Computed values

According to r²SCAN+rVV10 shifted to the HSE06 gap, wurtzite CdS has a refractive index at 589 nm (across c) of 2.47 and a refractive index at 589 nm (along c) of 2.48. Experiment gives it a refractive index of 2.5 (at 589.3 nm, in the basal plane) and a refractive index of 2.529 (greenockite, at 589 nm, along c).

At the r²SCAN shifted to the HSE06 gap level, LuKGe<sub>2</sub>O<sub>6</sub> (space group C2/c) shows a refractive index at 589 nm (at 14° from c) of 1.73, a refractive index at 589 nm (along b) of 1.76 and a refractive index at 589 nm (at 28° from a) of 1.77.

At the r²SCAN shifted to the HSE06 gap level, Ti<sub>3</sub>Cu<sub>2</sub>O<sub>8</sub> (space group C2/m) shows a refractive index at 589 nm (at 25° from c) of 2.23, a refractive index at 589 nm (at 35° from a) of 2.28 and a refractive index at 589 nm (along b) of 2.40.

According to r²SCAN+rVV10 shifted to the HSE06 gap, IrCs<sub>2</sub>Cl<sub>4</sub>F<sub>2</sub> (space group C2/m) has a refractive index at 589 nm (at 22° from a) of 1.65, a refractive index at 589 nm (at 17° from b) of 1.81 and a refractive index at 589 nm (at 11° from c) of 1.89.

According to r²SCAN+rVV10 shifted to the HSE06 gap, CuSr<sub>2</sub>O<sub>2</sub>ICl (space group I4mm) has a refractive index at 589 nm (across c) of 2.43 and a refractive index at 589 nm (along c) of 1.96.

According to r²SCAN+rVV10 shifted to the HSE06 gap, SnU<sub>2</sub>K<sub>2</sub>Te<sub>6</sub> (space group C2/m) has a refractive index at 589 nm (at 3° from a) of 0.57, a refractive index at 589 nm (along b) of 2.12 and a refractive index at 589 nm (nearly perpendicular to the ab plane) of 2.53.

According to r²SCAN shifted to the HSE06 gap+SOC, Al<sub>2</sub>TlRbBr<sub>8</sub> (space group R-3) has a refractive index at 589 nm (across c) of 1.85 and a refractive index at 589 nm (along c) of 1.84.

According to r²SCAN+rVV10 shifted to the HSE06 gap, C<sub>6</sub>H<sub>13</sub>Cl<sub>3</sub>CoN<sub>2</sub> (space group P2<sub>1</sub>) has a refractive index at 589 nm (along b) of 1.63, a refractive index at 589 nm (at 17° from a) of 1.64 and a refractive index at 589 nm (at 44° from c) of 1.64.

According to r²SCAN shifted to the HSE06 gap, SnBeN<sub>2</sub> (space group Pna2<sub>1</sub>) has a refractive index at 589 nm (along a) of 2.46, a refractive index at 589 nm (along b) of 2.52 and a refractive index at 589 nm (along c) of 2.53.

According to r²SCAN+U shifted to the HSE06 gap, TiPbF<sub>5</sub> (space group C2/c) has a refractive index at 589 nm (at 3° from c) of 1.60, a refractive index at 589 nm (along b) of 1.60 and a refractive index at 589 nm (nearly perpendicular to the bc plane) of 1.63.

According to r²SCAN+rVV10 shifted to the HSE06 gap, NaK<sub>2</sub>BP<sub>2</sub> (space group C2/m) has a refractive index at 589 nm (along b) of 2.03, a refractive index at 589 nm (perpendicular to the ab plane) of 2.48 and a refractive index at 589 nm (along a) of 2.68.

According to r²SCAN+rVV10 shifted to the HSE06 gap, SnI2 (space group P63mc) has a refractive index at 589 nm (across c) of 2.95 and a refractive index at 589 nm (along c) of 2.86.

According to r²SCAN+rVV10 shifted to the HSE06 gap, CsAsS (space group C2/m) has a refractive index at 589 nm (along b) of 2.13, a refractive index at 589 nm (at 21° from a) of 2.13 and a refractive index at 589 nm (at 36° from c) of 2.62.

According to r²SCAN shifted to the HSE06 gap, MnSm<sub>2</sub>LiS<sub>5</sub> (space group Cmc2<sub>1</sub>) has a refractive index at 589 nm (along a) of 2.74, a refractive index at 589 nm (along b) of 2.54 and a refractive index at 589 nm (along c) of 2.53.

According to r²SCAN+rVV10 shifted to the HSE06 gap, UBi<sub>3</sub>Rb<sub>3</sub>S<sub>8</sub> (space group R-3m) has a refractive index at 589 nm (across c) of 2.61 and a refractive index at 589 nm (along c) of 2.34.

At the r²SCAN shifted to the HSE06 gap level, Na5CoO2Te (space group P4/mmm) shows a refractive index at 589 nm (across c) of 2.06 and a refractive index at 589 nm (along c) of 1.92.